1. ReSeTe (#186): PBE+D3(BJ) formation energy 0.07 eV per atom
2. Ge2SbInS5 (#156): PET-OMAD-S (machine-learned potential) (remark: doubtful: it includes the strain energy of another functional's geometry) formation energy -0.33 eV per atom
3. PdPt2 (#164): SevenNet-l3i5 (machine-learned potential) formation energy -0.02 eV per atom
4. Mg3P2 (magnesium phosphide) (#164): PW91 formation energy -0.69 eV per atom [experimental value: Mg3P2 (Ia-3): formation enthalpy = -0.96269 eV/atom (298 K)]
5. HfZrTa2Si4 (#6): r²SCAN (remark: doubtful: it includes the strain energy of another functional's geometry) formation energy -0.66 eV per atom
6. Sn7C3Ge4 (#160): PET-MAD-S 1.6 (machine-learned potential) formation energy 0.55 eV per atom
7. Ga2SeS (#31): LDA (remark: doubtful: it includes the strain energy of another functional's geometry) formation energy -0.57 eV per atom
8. β-Cu2HgI4 (I-42m): rSCAN (remark: doubtful: it includes the strain energy of another functional's geometry) formation energy -0.42 eV per atom
9. NaCuLu2O4 (#119): RPBE (remark: doubtful: it includes the strain energy of another functional's geometry) formation energy -2.24 eV per atom
10. SnBiSbTe4, sheet: PET-MAD-S 1.6 (machine-learned potential) formation energy -0.22 eV per atom
11. B2S2Te (I41md): PBE formation energy -0.13 eV per atom
12. h-magnesium oxide, initial space group P63/mmc: LDA formation energy -3.05 eV per atom [experimental value: MgO (periclase, Fm-3m): formation enthalpy = -143.84 kcal/mol]
13. InBNP (P3m1): rev-vdW-DF2 formation energy 0.21 eV per atom
14. ScGaAl2N4 (#156): LDA formation energy -1.54 eV per atom
15. GaAlAs2 (#8): r2SCAN+D4 (remark: doubtful: it includes the strain energy of another functional's geometry) formation energy -0.52 eV per atom
16. Sn3C9Si4 (P3m1): PET-OMat-S (machine-learned potential) formation energy 1.02 eV per atom
17. BaPbZr2O6 (#25): SevenNet-l3i5 (machine-learned potential) formation energy -2.82 eV per atom
18. Cu2BiCl (R3m): MACE-MPA-0 (machine-learned potential) formation energy -0.08 eV per atom
19. Ga5InN6 (P3m1): r2SCAN+D3(BJ) (remark: doubtful: it includes the strain energy of another functional's geometry) formation energy -0.52 eV per atom
20. Pb2TiSnO6 (P4mm): r²SCAN (remark: doubtful: it includes the strain energy of another functional's geometry) formation energy -2.08 eV per atom
21. MgSiO3 (magnesium metasilicate) (#8): r²SCAN formation energy -2.75 eV per atom [experimental value: MgSiO3 (enstatite, Pbca): formation enthalpy = -1548.9 kJ/mol (298 K)]
22. GeGa2Sb2Te7 (#156): rev-vdW-DF2 formation energy -0.13 eV per atom
23. W2Ta (#139): PBE (remark: doubtful: it includes the strain energy of another functional's geometry) formation energy -0.10 eV per atom
24. TiLi2Al (#225): SevenNet-l3i5 (machine-learned potential) formation energy 0.08 eV per atom
25. Mo3WSe8 (Imm2): LAK (remark: doubtful: it includes the strain energy of another functional's geometry) formation energy -0.61 eV per atom
26. In8Te2Se3S3 (P3m1): PBE+D3(BJ) formation energy -0.45 eV per atom
27. ZnGeTe2 (#166): PET-MAD-S 1.6 (machine-learned potential) formation energy -0.14 eV per atom
28. W8Cr2Re5 (#136): PBE formation energy 0.11 eV per atom
29. Ca2ZnMoO6 (I4/m): PBEsol formation energy -2.43 eV per atom
30. γ-TiCu (P4/nmm): r²SCAN (remark: doubtful: it includes the strain energy of another functional's geometry) formation energy -0.14 eV per atom [experimental value: formation enthalpy = -19.2 kJ/mol (powder, high-temperature calorimetry)]
31. ZrTi3Si3Ge (#6): PBE formation energy -0.74 eV per atom
32. BaPbTiSnO6 (#129): TPSS (remark: doubtful: it includes the strain energy of another functional's geometry) formation energy -2.33 eV per atom